Simulation summary

We ran GGA-PBE on zinc-blende Si0.5Ge0.5 (space group F-43m) and found that its volume per atom is 22.1 Å³/atom.
We ran HSE on rhombohedral ordered Mg0.2Cd0.2Zn0.6Se (space group R3m) and found that its calculated band-gap energy is 2.09 eV.
We ran MACE-MPA-0 (machine-learned potential) on O_C (site 1 of 4) in monoclinic HfTa4NbC6 (space group P2/m) (on 1 of 12 sublattice sites) and found that its substitutional energy is -1.95 eV.
We ran rSCAN on the (001) surface plane of B20 RhSn (10.2 Å thin film) and found that its density of electronic states g(E) within roughly 0.2 eV on either side of the Fermi level is 0.494 states/eV per atom.
When monoclinic ordered InP0.5Sb0.5 (space group Cm) is calculated with PET-MAD-S 1.6 (machine-learned potential), the Debye temperature (elastic) is 232.3 K.
We ran AM05 on the (11-20) surface plane of trigonal Ru2Ni (space group P-3m1) (3.9 Å thin film) and found that its density of electronic states g(E) within roughly 0.2 eV on either side of the Fermi level is 1.387 states/eV per atom.
When the (11-20) surface of InAlSb2 (space group R3m) (4.5 Å film) is calculated with GGA-PBE, the average nearest-neighbor distance is 2.701 Å, the slab thickness d between the centres of the outermost atoms is 3.078 Å and the minimum distance between any two atoms is 2.649 Å.
We ran DFT-LDA on Cd_Fe in tetragonal Sr3Fe2O5Br2 (space group I4/mmm) (on 1 of 4 sublattice sites) (remark: not the ground state; doubtful) and found that its density of electronic states g(E) within roughly 0.4 eV on either side of the Fermi level is 0.263 states/eV per atom and its spin polarization near the Fermi level is -28.49 %.
When the (11-20) surface plane of hexagonal InBi (indium bismuthide) (space group P63/mmc) (4.3 Å thin film) is calculated with GGA-PBE, the average nearest-neighbor distance is 3.142 Å, the slab thickness d between the centres of the outermost atoms is 3.170 Å and the minimum distance between any two atoms is 3.142 Å.
When the (11-20) surface plane of trigonal InGaAlP3 (space group P3m1) (7.9 Å thin film) is calculated with DFT-LDA (remark: doubtful: it includes the strain energy of another functional's geometry), the surface energy γ is 0.89 J m-2.
We ran MACE-MPA-0 (machine-learned potential) on cubic Ca4SeO3 (space group Pm-3m) and found that its heat of formation is -2.46 eV atom⁻¹.
We ran HSEsol on the (010) surface plane of orthorhombic TiGeO4 (space group Cmmm) (6.5 Å thin film) and found that its calculated band-gap energy is 3.31 eV.
We ran GGA-PBE on the (11-20) surface of AuCuSnBi (space group P3m1) (8.9 Å film) and found that its average nearest-neighbor distance is 2.700 Å, its slab thickness d between the centres of the outermost atoms is 6.838 Å and its minimum distance between any two atoms is 2.651 Å.
We ran PBE0@PBE on an isolated sheet of rhombohedral ordered AlSe0.5S0.5 (space group R3m) (N = 3 layers) and found that its calculated band-gap energy is 2.91 eV.
When orthorhombic ordered Sn0.5Ge0.25Si0.25N (space group Pma2) is calculated with GGA-PBE, the hole effective mass m_h* harmonically averaged over directions is 0.690 mₑ.
When the (110) surface of rock-salt PbSe (space group Fm-3m) (11.0 Å film) is calculated with HSE, the ionization energy is 4.74 eV.
In the lab, GaSe (P63/mmc) shows a band gap of 3.5 eV (film, doped, 1 layer, 77 K, scanning tunnelling spectroscopy). We ran HSE06@PBE on an isolated sheet of beta-gallium selenide (N = 3 layers) and found that its calculated band-gap energy is 1.99 eV.
When Hf2TiC3 (space group Immm) is calculated with GGA-PBEsol, the heat of formation is -0.95 eV atom⁻¹.
When the (100) surface plane of orthorhombic TiSi (titanium monosilicide) (space group Cmmm) (5.5 Å thin film) is calculated with DFT-LDA, the WF is 4.19 eV.
We ran LAK on the (100) surface plane of Y2Si3N4O3 melilite (3.8 Å thin film) and found that its ionization energy is 5.28 eV.
We ran SevenNet-0+D3(BJ) (machine-learned potential) on Cd_Ga in trigonal Sc2GaN3 (space group P-3m1) (on 1 of 4 sublattice sites) and found that its substitutional energy is 2.25 eV.
When the (11-20) surface plane of trigonal Pb3SSeTe (space group P3m1) (8.9 Å thin film) is calculated with HSE, the calculated direct gap E_g,dir is 1.829 eV.
When orthorhombic FeNiB (space group Fmmm) is calculated with DFT-LDA, the density of electronic states g(E) within roughly 0.2 eV on either side of the Fermi level is 0.778 states/eV per atom, the spin polarization near the Fermi level is -15.44 % and the max. atomic spin moment m_s is 1.827 Bohr magnetons.
We ran DFT-LDA on TaNb3N4 (space group Imm2) (remark: doubtful: it includes the strain energy of another functional's geometry) and found that its heat of formation is -1.50 eV atom⁻¹.
We ran optB88-vdW on tetragonal CoRhCu2Al8 (space group P422) (remark: doubtful: it includes the strain energy of another functional's geometry) and found that its ΔE_mix vs. I422 RhCuAl4 and I422 CoCuAl4 is -0.411 meV/atom.
We ran SevenNet-0 (machine-learned potential) on Th2O2SeS (space group P4mm) and found that its ΔE_mix vs. P4/nmm ThOSe and P4/nmm ThOS is 4.196 meV/atom.
We ran GGA-PBE on the (001) surface plane of monoclinic ordered CoGe0.5Si0.5 (space group P21) (4.5 Å thin film) and found that its WF is 4.56 eV.
When neutral V_Ge in cubic Ge3As4 (space group P-43m) (28-site supercell) is calculated with PBE0@PBE, the calculated largest energy gap near the Fermi level is 1.314 eV and the calculated E_gap (HOMO-LUMO) is 1.314 eV.
We ran r²SCAN on the (001) surface plane of orthorhombic HfVN2 (space group Pmmn) (15.3 Å thin film) and found that its WF is 3.77 eV.
When monoclinic NaFeO2 (sodium ferrite) (space group C2/m) is calculated with GGA-PBE, the unit-cell parameter a is 5.368 Å, the b-axis lattice constant is 3.022 Å and the unit cell dimension c is 5.682 Å.
We ran PET-OMAD-S (machine-learned potential) on hexagonal ordered Na0.75Li0.25S (space group P-6m2) and found that its heat of formation is -0.86 eV atom⁻¹.
We ran PET-MAD-S 1.6 (machine-learned potential) on SnGeSi6 (space group Cm) and found that its bulk modulus B is 78 GPa.